Simulation summary

HgZnSTe (Pmm2) (+1.6% biaxial strain in the (001) plane) was studied in GGA-PBE, where its lattice parameter a equals 4.298 Å, its b lattice parameter equals 4.402 Å, its length of lattice vector c equals 5.985 Å, its ρ_calc equals 6.242 g/cm3, its nearest-neighbor distance averaged over all atoms equals 2.553 Å and its smallest first-neighbour distance of tellurium equals 2.664 Å. Within GGA-PBEsol, Ti3ZrSi4 (Pmmm) (biaxially strained by -0.8% in the (010) plane) is found to have a lattice parameter a of 3.657 Å, a b lattice parameter of 4.302 Å, a length of lattice vector c of 7.580 Å, a ρ_calc of 4.834 g/cm3, a nearest-neighbor distance averaged over all atoms of 2.610 Å and a smallest first-neighbour distance of silicon of 2.575 Å. Ti3MoSi3Ge (Pmm2) (biaxially strained by +0.8% in the (100) plane) was studied in r²SCAN, where its lattice parameter a equals 3.510 Å, its b lattice parameter equals 4.497 Å, its length of lattice vector c equals 7.558 Å, its ρ_calc equals 5.518 g/cm3, its nearest-neighbor distance averaged over all atoms equals 2.564 Å and its smallest first-neighbour distance of molybdenum equals 2.579 Å. SnGeSi2O8 (C2) (biaxially strained by -2% in the (010) plane) was studied in r²SCAN, where its lattice parameter a equals 6.972 Å, its b lattice parameter equals 7.154 Å, its length of lattice vector c equals 7.040 Å, its ρ_calc equals 3.551 g/cm3, its nearest-neighbor distance averaged over all atoms equals 1.660 Å and its smallest first-neighbour distance of silicon equals 1.622 Å. Within r²SCAN, Nb3Mo3C4 (P4mm) (-0.8% biaxial strain in the (001) plane) is found to have a lattice parameter a of 3.108 Å, a length of lattice vector c of 12.60 Å, a ρ_calc of 8.387 g/cm3, a nearest-neighbor distance averaged over all atoms of 2.113 Å, a smallest first-neighbour distance of niobium of 2.125 Å and a longest Nb bond length in the first coordination shell of 2.198 Å. Zn3Ge3P4F4 (Imm2) (pressure: 3 GPa) was studied in GGA-PBE, where its lattice parameter a equals 7.482 Å, its b lattice parameter equals 7.494 Å, its length of lattice vector c equals 8.631 Å, its ρ_calc equals 4.213 g/cm3, its nearest-neighbor distance averaged over all atoms equals 2.150 Å and its smallest first-neighbour distance of fluorine equals 2.063 Å. Within GGA-PBEsol, Ti2PdZn (P4/mmm) is found to have a lattice parameter a of 3.199 Å, a length of lattice vector c of 5.908 Å, a ρ_calc of 7.349 g/cm3, a nearest-neighbor distance averaged over all atoms of 2.698 Å, a smallest first-neighbour distance of zinc of 2.694 Å and a longest Zn bond length in the first coordination shell of 3.199 Å. Within r²SCAN, Si4CSn3 (Pm) (pressure: 2 GPa) is found to have a lattice parameter a of 5.604 Å, a b lattice parameter of 3.836 Å, a length of lattice vector c of 7.981 Å, a ρ_calc of 4.651 g/cm3, a nearest-neighbor distance averaged over all atoms of 2.224 Å and a smallest first-neighbour distance of silicon of 1.895 Å. HfTa2C3 (P-3m1) was studied in r²SCAN, where its lattice parameter a equals 3.191 Å, its length of lattice vector c equals 15.68 Å, its ρ_calc equals 13.85 g/cm3 and its nearest-neighbor distance averaged over all atoms equals 2.249 Å. Within r²SCAN, YLuSi2O7 (C2/m) (biaxially strained by -1.5% in the (100) plane) is found to have a lattice parameter a of 10.58 Å, a b lattice parameter of 8.778 Å, a length of lattice vector c of 6.727 Å, a ρ_calc of 5.158 g/cm3, a nearest-neighbor distance averaged over all atoms of 1.732 Å and a smallest first-neighbour distance of yttrium of 2.224 Å. Within GGA-PBEsol, RhCo7 (C2/m) (+2% uniaxial strain parallel to [001]) is found to have a lattice parameter a of 8.657 Å, a b lattice parameter of 4.948 Å, a length of lattice vector c of 4.389 Å, a ρ_calc of 9.729 g/cm3, a nearest-neighbor distance averaged over all atoms of 2.444 Å and a smallest first-neighbour distance of cobalt of 2.410 Å. Within GGA-PBE, Zn4ZrGeSi2N8 (P1) is found to have a lattice parameter a of 5.216 Å, a b lattice parameter of 5.511 Å, a length of lattice vector c of 6.500 Å, a ρ_calc of 5.276 g/cm3 and a nearest-neighbor distance averaged over all atoms of 1.867 Å. Within GGA-PBEsol, HfN (P63/mmc) (-1.2% uniaxial strain along [0001]) is found to have a lattice parameter a of 3.138 Å, a length of lattice vector c of 5.335 Å, a ρ_calc of 14.05 g/cm3, a nearest-neighbor distance averaged over all atoms of 2.250 Å, a smallest first-neighbour distance of nitrogen of 2.250 Å and a longest N bond length in the first coordination shell of 2.250 Å. In the lab, unstrained HfN (NaCl type, Fm-3m) shows a density of 13.8 g/cm³ (X-ray density). In4Ga2PAs5 (C2) was studied in GGA-PBEsol, where its lattice parameter a equals 5.898 Å, its b lattice parameter equals 17.82 Å, its length of lattice vector c equals 5.899 Å, its ρ_calc equals 5.380 g/cm3, its nearest-neighbor distance averaged over all atoms equals 2.522 Å and its conventional unit-cell parameter β equals 90.16 deg. Within PBE+D3(BJ), MoVS4 (P-6m2) is found to have a lattice parameter a of 3.147 Å, a length of lattice vector c of 11.82 Å, a ρ_calc of 4.505 g/cm3 and a nearest-neighbor distance averaged over all atoms of 2.372 Å. Y2NP (R-3m) (+0.8% uniaxial strain along [1-100]) was studied in GGA-PBEsol, where its lattice parameter a equals 3.672 Å, its length of lattice vector c equals 18.48 Å, its ρ_calc equals 5.171 g/cm3, its nearest-neighbor distance averaged over all atoms equals 2.556 Å, its smallest first-neighbour distance of yttrium equals 2.496 Å and its longest Y bond length in the first coordination shell equals 2.737 Å. TiFeO3 (Cmcm) was studied in GGA-PBE, where its lattice parameter a equals 2.884 Å, its b lattice parameter equals 9.462 Å, its length of lattice vector c equals 7.256 Å, its ρ_calc equals 5.089 g/cm3, its nearest-neighbor distance averaged over all atoms equals 2.010 Å and its shortest Fe nearest-neighbor distance equals 2.102 Å. As measured, TiFeO3 (rhombohedral, R-3) has a density of 4.72 g/cm³ (298 K). W3MoSi8 (P2/m) was studied in r²SCAN, where its lattice parameter a equals 4.516 Å, its b lattice parameter equals 4.543 Å, its length of lattice vector c equals 7.850 Å, its ρ_calc equals 8.993 g/cm3, its nearest-neighbor distance averaged over all atoms equals 2.587 Å and its conventional unit-cell parameter β equals 90.37 deg. Ge3Si3N8 (Pm) (biaxially strained by -2% in the (001) plane) was studied in GGA-PBE, where its lattice parameter a equals 7.747 Å, its b lattice parameter equals 2.966 Å, its length of lattice vector c equals 7.961 Å, its ρ_calc equals 4.286 g/cm3, its nearest-neighbor distance averaged over all atoms equals 1.767 Å and its smallest first-neighbour distance of silicon equals 1.735 Å. Pb2HfTiO6 (I4mm) (pressure: 5 GPa) was studied in r²SCAN, where its lattice parameter a equals 5.634 Å, its length of lattice vector c equals 8.134 Å, its ρ_calc equals 9.477 g/cm3, its nearest-neighbor distance averaged over all atoms equals 2.051 Å, its smallest first-neighbour distance of oxygen equals 1.838 Å and its longest O bond length in the first coordination shell equals 2.108 Å. Within GGA-PBEsol, ferroelectric LiTaO3 (R3c) (-1.5% biaxial strain in the (0001) plane) is found to have a lattice parameter a of 5.067 Å, a length of lattice vector c of 13.91 Å, a ρ_calc of 7.597 g/cm3, a nearest-neighbor distance averaged over all atoms of 1.933 Å, a smallest first-neighbour distance of lithium of 1.999 Å and a longest Li bond length in the first coordination shell of 2.256 Å. In experiments on unstrained LiTaO3 (3m, R3c), the density is 7.45 g/cm³ (single crystal). In experiments on unstrained LiTaO3 (R3c), a = 5.151, c = 13.775 Å (synchrotron powder X-ray diffraction). Sr2TiNbO6 (P4/mmm) (biaxially strained by -3% in the (001) plane) was studied in r²SCAN, where its lattice parameter a equals 5.447 Å, its length of lattice vector c equals 4.054 Å, its ρ_calc equals 5.687 g/cm3, its nearest-neighbor distance averaged over all atoms equals 2.099 Å, its smallest first-neighbour distance of oxygen equals 1.908 Å and its longest O bond length in the first coordination shell equals 2.027 Å. double perovskite Ca2TiSiO6 was studied in r²SCAN, where its lattice parameter a equals 7.413 Å, its ρ_calc equals 4.111 g/cm3 and its nearest-neighbor distance averaged over all atoms equals 1.960 Å. Experimentally, it has a = 7.41 Å (298 K, synchrotron powder X-ray diffraction). AlInGa4P4As2 (Cm) (biaxially strained by -2% in the (100) plane) was studied in GGA-PBEsol, where its lattice parameter a equals 6.889 Å, its b lattice parameter equals 11.62 Å, its length of lattice vector c equals 6.704 Å, its ρ_calc equals 4.550 g/cm3, its nearest-neighbor distance averaged over all atoms equals 2.360 Å and its smallest first-neighbour distance of aluminum equals 2.361 Å. Sc3In2AlN6 (C2/m) (biaxially strained by -2.4% in the (001) plane) was studied in GGA-PBEsol, where its lattice parameter a equals 10.28 Å, its b lattice parameter equals 3.098 Å, its length of lattice vector c equals 9.018 Å, its ρ_calc equals 6.055 g/cm3, its nearest-neighbor distance averaged over all atoms equals 2.155 Å and its smallest first-neighbour distance of nitrogen equals 2.079 Å. Ag2MnTiF8 (I-4) was studied in PBE+U, where its lattice parameter a equals 5.563 Å and its length of lattice vector c equals 10.92 Å. WMo (Cmme) (biaxially strained by +1.6% in the (001) plane) was studied in GGA-PBEsol, where its lattice parameter a equals 3.190 Å, its b lattice parameter equals 4.516 Å, its length of lattice vector c equals 8.764 Å, its ρ_calc equals 14.72 g/cm3, its nearest-neighbor distance averaged over all atoms equals 2.705 Å and its smallest first-neighbour distance of tungsten equals 2.710 Å. Sn3SiGe5C9 (P31m) (biaxially strained by -2% in the (0001) plane) was studied in GGA-PBEsol, where its lattice parameter a equals 5.642 Å, its length of lattice vector c equals 8.227 Å, its ρ_calc equals 6.264 g/cm3, its nearest-neighbor distance averaged over all atoms equals 1.963 Å, its smallest first-neighbour distance of germanium equals 1.933 Å and its longest Ge bond length in the first coordination shell equals 2.015 Å. Zr6Mn6CuZn16 (Fm-3m) was studied in GGA-PBE, where its lattice parameter a equals 12.28 Å. Within GGA-PBE, Sc2H3P3O9 (P63/m) is found to have a lattice parameter a of 8.544 Å, a length of lattice vector c of 7.801 Å, a ρ_calc of 2.221 g/cm3 and a nearest-neighbor distance averaged over all atoms of 1.551 Å. Experiment gives Sc2H3P3O9 (P63/m) a = 8.306, c = 7.697 Å (293 K, diffraction). chalcopyrite copper gallium diselenide was studied in DFT-LDA, where its lattice parameter a equals 5.520 Å, its length of lattice vector c equals 10.98 Å, its ρ_calc equals 5.783 g/cm3, its nearest-neighbor distance averaged over all atoms equals 2.372 Å and its shortest Cu nearest-neighbor distance equals 2.358 Å. Measurements on it find a = 5.618 Å and a density of 5.56 g/cm³ (chalcopyrite). B2NP (P-3m1) was studied in rVV10, where its lattice parameter a equals 2.637 Å, its length of lattice vector c equals 14.50 Å, its ρ_calc equals 2.534 g/cm3 and its nearest-neighbor distance averaged over all atoms equals 1.665 Å.